| Crystal | Symmetry | Case | Theory | Remark | Result | experiment |
|---|---|---|---|---|---|---|
| trigonal BaHfPd₂Sb₂ | #164 | - | DFT (r2SCAN) | - | average volume per atom 24.7 Å³/atom | - |
| monoclinic TiAu₄ | #12 | - | hybrid DFT (HSE06) | - | theoretical Eg 0.00 eV | - |
| W2Co3Al3 | P4mm | - | MACE-MPA-0 (machine-learned potential) | - | heat of formation -0.10 eV per atom | - |
| rhombohedral RbPrS₂ | #166 | - | SevenNet-0 (machine-learned potential) | - | heat of formation -1.83 eV per atom | - |
| KTlRuF6 | F-43m | - | DFT (r2SCAN) | - | cell parameter a 8.400 Å; crystal density 5.139 g/cm³; mean NN distance 2.162 Å | - |
| monoclinic RbLiCuAs | #11 | (001) biaxial strain, ε∥ = +3%, ε⊥ = 0 | DFT (PBEsol) | - | directionally averaged hole effective mass (harmonic mean) 0.476 m_e; strain energy 8.654 meV per atom; average in-plane normal stress (+ tensile, − compressive) 1.753 GPa | - |
| orthorhombic TaFeNi₂ | #38 | - | PET-OMat-S (machine-learned potential) | - | VRH shear modulus G 79.52 GPa; modulus of elasticity (Hill average) 210.6 GPa; polycrystalline Poisson's ratio ν (Hill average) 0.324; vL (polycrystal) 5.052 km/s; speed of sound (shear waves, polycrystal) 2.577 km/s; θD from elastic constants 372.6 K | - |
| orthorhombic manganese dioxide | #58 | (001) plane strained biaxially by +1.5% | DFT (LDA) | - | density of states within about 0.2 eV of the Fermi energy 0.271 states/eV per atom; largest on-site spin moment 2.579 μ_B | unstrained MnO2 (P42/mnm): ordered moment 2.34 μB (for Mn) |
| tetragonal LaCdIn₅ | #123 | - | optB88-vdW | - | average volume per atom 28.4 Å³/atom | - |
| orthorhombic MnFe₈Pd₂Ni | #25 | - | DFT (PBEsol) | doubtful | net spin moment 1.32 μB per atom | - |
| CrMoP2 | P-6m2 | P-6m2 order with 6% unlike pairs | hybrid DFT (HSE06) | - | density of states within about 0.4 eV of the Fermi energy 0.320 states/eV per atom | - |
| trigonal Cd₃Ag₂Zn₂P₄ | #164 | - | PET-OMat-S (machine-learned potential) | without LO-TO splitting | highest-frequency Γ mode without LO–TO splitting 257 cm-1 | - |
| monoclinic In₈Al₂P₈BiSb | #6 | (010) plane strained biaxially by -2% | DFT (r2SCAN) | - | longest Bi–X distance (X = first-shell neighbor) 2.838 Å | - |
| famatinite (Cu₃SbS₄) | - | under uniaxial strain of +1.6% in the [110] direction, other dimensions fixed | DFT (r2SCAN) | - | density of states within about 0.2 eV of the Fermi energy 0.159 states/eV per atom; strain energy 1.674 meV per atom; uniaxial stress σ (positive in tension) 1.891 GPa | - |
| cubic WMnFeGa | #216 | - | DFT (PBEsol) | - | density of states within about 0.4 eV of the Fermi energy 0.395 states/eV per atom | - |
| orthorhombic lithium metagermanate | #44 | - | MACE-MPA-0 (machine-learned potential) | - | lowest optical phonon frequency at Γ (imaginary shown as negative) 209.7 cm-1 | - |